| compound | symmetry | case | measured | functional | remark | result |
|---|---|---|---|---|---|---|
| Ti2SrBaO6 | #123 | -1% [001] uniaxial strain | - | PBE | - | average volume per atom 13 Å³/atom |
| diamond-cubic Ge | - | - | bulk modulus = 75 GPa (4-coordinated) | PBE | - | bulk modulus K 60 GPa |
| AlGaIn2S6 | #187 | - | - | HSE06@PBE | - | calculated Eg 1.3 eV |
| SnGeSi4 | #156 | - | - | GFN1-xTB (tight binding) | - | bulk modulus K 72 GPa |
| H2PbFe2As2O10 | #12 | ferromagnetic order | - | HSEsol | - | highest spin magnetic moment among all atomic sites 4.059 Bohr magnetons |
| orthorhombic SiSe2 | - | under biaxial strain of -1.5% in the (100) plane | unstrained SiSe2 (Ibam): volume = 28.25 Å³/atom (diffraction) | LDA | doubtful: it relaxed to a cell whose proportions differ from the given one's by over 8% | average volume per atom 25 Å³/atom |
| NiCoFeMn | #25 | - | - | PBEsol | - | average volume per atom 11 Å³/atom |
| NaCuSe | P4/nmm | - | volume = 19.11 Å³/atom (diffraction) | r2SCAN | - | average volume per atom 19 Å³/atom |